DFT results

VNb2TaO10 (space group Pm, no. 6) (uniaxial [010] strain of -2.4%) was studied in DFT (PBE), where its longest distance from Ta to its first shell of neighbours equals 2.274 Å and its mean transverse strain equals 0.786 %.
Al3P2As (space group P3m1, no. 156) was studied in GFN1-xTB (tight binding) (remark: without LO-TO splitting), where its top optical phonon equals 414 cm⁻¹.
Within DFT (PBE), ordered BaZr0.5Ti0.5O3 (space group P4/mmm, no. 123) ((001) biaxial strain, ε = -1.5%) is found to have an energy relative to the unstrained cell of 7.017 meV/atom and a mean in-plane stress, positive in tension of -5.284 GPa.
ReMoS2Se2 (space group P3m1, no. 156) was studied in DFT (LDA), where its volume equals 17.8 Å³ per atom.
W4SeS7 (space group R3m) (+1% biaxial strain in the (0001) plane) was studied in SevenNet-l3i5+D3(BJ) (machine-learned potential), where its volume equals 17.8 Å³ per atom.
Within DFT (r2SCAN), ZnAgPt2 (space group Pmmm, no. 47) ((100) biaxial strain, ε_∥ = +2%, ε_⊥ = 0) is found to have a density of states within about 0.2 eV of the Fermi level of 0.334 states/eV per atom, a mean Fermi velocity of 8.253 10⁵ m/s, an energy relative to the unstrained cell of 13.36 meV/atom and a mean in-plane stress, positive in tension of 6.609 GPa.
Within GFN1-xTB (tight binding), In4P2AsSb (space group Cm) is found to have a volume of 28.6 Å³ per atom.
Within DFT (LDA), hcp Cu (space group P63/mmc) (+2.25% biaxial strain in the (10-10) plane) is found to have a density of states within about 0.2 eV of the Fermi level of 0.308 states/eV per atom, a mean Fermi velocity of 10.16 10⁵ m/s, an energy relative to the unstrained cell of 9.856 meV/atom and a mean in-plane stress, positive in tension of 5.908 GPa.
Within DFT (LDA), In2AgAu2 (space group P3m1, no. 156) ((0001) biaxial strain, ε = +4.5%) is found to have a density of states within about 0.2 eV of the Fermi level of 0.368 states/eV per atom, an energy relative to the unstrained cell of 17.42 meV/atom and a mean in-plane stress, positive in tension of 2.168 GPa.
Within DFT (PBEsol), Hf2InLiO6 (space group Pmm2, no. 25) is found to have a density of 6.831 g/cm³, a mean distance to the nearest neighbour of 2.002 Å, a lattice constant a of 3.545 Å, a lattice constant b of 7.933 Å, a lattice constant c of 4.968 Å and a mean distance from the Hf site to its 5 nearest neighbours of 2.007 Å.
A sheet of GeS (-0.8% uniaxial strain in its plane, at right angles to a shortest lattice vector) was studied in HSE06@PBE, where its electron affinity equals 2.96 eV.
Within BLYP, alpha-Ga4GeO8 is found to have a theoretical band gap of 1.46 eV.
w-BN was studied in DFT (PBE), where its theoretical band gap equals 5.21 eV. Experiment gives BN (P63/mmc) an optical gap of 5.96 eV (deep-UV photoluminescence).
wurtzite CrSe was studied in DFT (r2SCAN) (remark: doubtful: it includes the strain energy of another functional's geometry), where its energy of formation equals -0.53 eV per atom.
SbBiSe2Te (space group R3m, no. 160) was studied in DFT (LDA), where its lowest optical phonon at the zone centre (negative if imaginary) equals 50.52 cm⁻¹.
AuCs3Te (space group P63/mmc, no. 194) was studied in rSCAN, where its mean electron mass equals 0.58 electron masses.